Calculated properties

With PET-OMat-S (machine-learned potential), we obtain for SSeTi in P6₃mc (remark: doubtful: it includes the strain energy of another functional's geometry) a heat of formation of -1.18 eV per atom.
With PBE, we obtain for O at the F position (OF) in CrF₂ in P2₁/c (-1.2% equibiaxial strain parallel to (100), O doping level 12.5%) a M_tot per cell of 15 μ_B and a largest on-site spin moment of 4.008 μ_B.
With PBEsol+D3, we obtain for a sheet of BiSb₅Se₃Te₆ in Cm (thickness 1 layer) an ionization energy of 5.00 eV.
With PBEsol, we obtain for Ge₃Si₂Sn in Cm a unit cell dimension a of 7.013 Å, a unit-cell parameter b of 12.12 Å, a c lattice constant of 4.038 Å, a crystal density of 4.648 g/cm^3, an average nearest-neighbor distance of 2.430 Å and an average distance between Sn and its 4 nearest neighbours of 2.618 Å.
With PBE, we obtain for a neutral missing Mo atom (VMo) (next to 4 Ir and 8 Mo) in CuIrMo₆ in P4/mmm (32 atoms/cell) an average outward breathing displacement of the defect's nearest neighbours of -0.032 Å and a largest displacement of a host atom of 0.058 Å.
With HSE06@PBE, we obtain for N at the O position (NO) (site 1 of 2) in NbO₈Rb₃ in I4̄2m (1 of 16 replaced) a calculated largest energy gap near the Fermi level of 3.232 eV, a calculated occupied-unoccupied gap of 3.232 eV, a M_tot per cell of 1 μ_B and a largest on-site spin moment of 0.249 μ_B.
Calculations on the (100) surface of HfVO4 in Cmmm (13.1 Å film) with LDA (remark: doubtful: it includes the strain energy of another functional's geometry) yield an E_surf of 1.03 J m⁻².
With SevenNet-0 (machine-learned potential), we obtain for B₄Fe₃Ni in Pm a G_Hill of 82.99 GPa, a modulus of elasticity (Hill average) of 224.3 GPa and a ν_VRH of 0.351.
Calculations on the (11-20) surface of CdZnO2 in R3m (6.9 Å film) with MACE-MPA-0 (machine-learned potential) yield an E_surf of 0.63 J m⁻².
Calculations on Pb₃S₄Sn in Pm3̄m with SevenNet-l3i5 (machine-learned potential) (remark: doubtful: the cell and its end members may not have kept one structure) yield an excess enthalpy over a mechanical mixture of Fm3̄m PbS and Fm3̄m SnS of 3.699 meV atom⁻¹.
With PBE, we obtain for bcc In a cell volume per atom of 27.9 Å^3/atom. In the lab, In (I4/mmm) shows a volume of 25.49 Å³/atom (diffraction).
Calculations on a (010)-oriented surface of NiPtSn₂ in Pnnm (7.1 Å thick film) with PBE yield a vacuum work function of 4.29 eV.